Computed values

Crystal; Space group; System; Functional; Remark; Result; measured
ordered Zr0.5Ti0.5Se2; P2/m; -; PBE+D3(BJ); -; average interlayer spacing 5.927 Å; -
AlGaN2; Cm; -; WC; -; enthalpy of formation -1.20 eV per atom; -
ordered Ge0.5Si2.5N4; Pm; -; hybrid DFT (HSE06); -; "calculated largest energy gap near the Fermi level 5.671 eV; calculated energy gap between occupied and unoccupied states 5.671 eV"; -
AlAs; -; (110) film, about 14 Å thick; DFT (LDA); -; ionization energy 5.40 eV; -
CdZn4S4Te; R3m; (11-20) surface, 8.0 Å film; PBE+D3(BJ); -; conduction band minimum below the vacuum level 3.63 eV; -
Sn2GeSiO8; P2/m; -; MACE-MPA-0 (machine-learned potential); -; enthalpy of formation -1.96 eV per atom; -
Mn-Co compound MnCo2; P-3m1; (0001) slab, t_film = 5.9 Å; DFT (r2SCAN); doubtful; work function Φ 4.75 eV; -
Hf2Se3S; -; sheet; DFT (LDA); -; ionization energy 5.91 eV; -
gallium arsenide GaAs; -; (110) slab, t_film = 10.2 Å; SCAN; -; conduction band minimum below the vacuum level 4.11 eV; electron affinity = 4.07 eV (single crystal, (110) face, photoelectric threshold minus gap)
Ca3Ag3AsP2; P-62m; -; hybrid DFT (HSE06); doubtful: it includes the strain energy of another functional's geometry; mixing enthalpy with respect to P-62m CaAgP and P-62m CaAgAs -0.232 meV/atom; -
Au4PbSiP2Sb2; Amm2; -; DFT (PBEsol); -; "mass density 9.652 g/cm³; mean NN distance 2.417 Å; length of lattice vector a 10.81 Å; b-axis lattice constant 3.566 Å; length of lattice vector c 11.86 Å; average distance between each Pb atom and its closest neighbour 2.969 Å"; -
rutile MoO2; P42/mnm; (100) surface, 11.7 Å film; DFT (PBE); -; magnetic moment per atom 0.65 μB per atom; -
(110) B1 CaSe surface; -; t_film = 10.4 Å; PBE0@PBE; -; conduction band minimum below the vacuum level 1.75 eV; CaSe (Fm-3m): electron affinity = 2.32 eV (temperature dependence of conductivity and thermionic emission)
TiVO4; Cmmm; (010) surface, 6.5 Å film; DFT (PBEsol); -; "average DOS within approximately ±0.2 eV of the Fermi level 0.245 states/eV per atom; spin polarisation near the Fermi level 97.39 %; largest local magnetic moment (spin contribution) 0.969 μ_B"; -
tungsten sulfide WS2; -; vanadium substitutional on tungsten in a sheet, with 8.33% vanadium; DFT (PBEsol); doubtful: the moment doesn't fit the electron count, so bands are partly filled on this k-mesh; "calculated largest energy gap near the Fermi level 1.651 eV; calculated energy gap between occupied and unoccupied states 0.000 eV"; -
Zr3TiPt4Si4; Pm; neutral Zr vacancy (next to 6 Pt, 5 Si and 4 Zr), 24-atom cell; DFT (PBEsol); -; average DOS within approximately ±0.4 eV of the Fermi level 0.510 states/eV per atom; -
alpha-PbO; P4/nmm; two-dimensional crystal, 1L; DFT (r2SCAN); -; ionization energy 4.82 eV; -
Al2BAs3; P3m1; tellurium substitutional on arsenic (next to 1 B), 1-in-12 replacement; DFT (PBEsol); -; "length of lattice vector a 3.833 Å; length of lattice vector c 9.551 Å; average distance from the impurity site to its closest neighbour 2.295 Å; ΔV_atom/V_atom 2.123 %"; -
Cd2Zn3S5; R3m; Sb substituting for S (site 1 of 5), 20% Sb; DFT (PBE); doubtful; "net spin magnetic moment per cell 0.224 μ_B; largest local magnetic moment (spin contribution) 0.091 μ_B"; -
ordered AlAs0.5P0.5; Pmc21; -; MACE-MPA-0 (machine-learned potential); -; average volume per atom 22.1 Å³ per atom; -
BiSbSeTe2; R3m; two-dimensional crystal, 2L; rev-vdW-DF2; doubtful; conduction band minimum below the vacuum level 4.72 eV; -
(001) ordered NiGe0.5Si0.5 surface; P21/m; t_film = 5.8 Å; DFT (r2SCAN); doubtful; DOS at E_F 0.555 states/eV per atom; -
Pt-Sn compound PtSn4; Ccce; (001) slab, t_film = 9.8 Å; DFT (PBE); -; average DOS within approximately ±0.2 eV of the Fermi level 0.537 states/eV per atom; -
(100) tetragonal rutile SnO2 surface; -; t_film = 7.3 Å; DFT (r2SCAN); -; "mean NN distance 2.025 Å; film thickness measured between the outermost atomic centers 6.880 Å; separation of the closest pair of atoms 2.004 Å"; -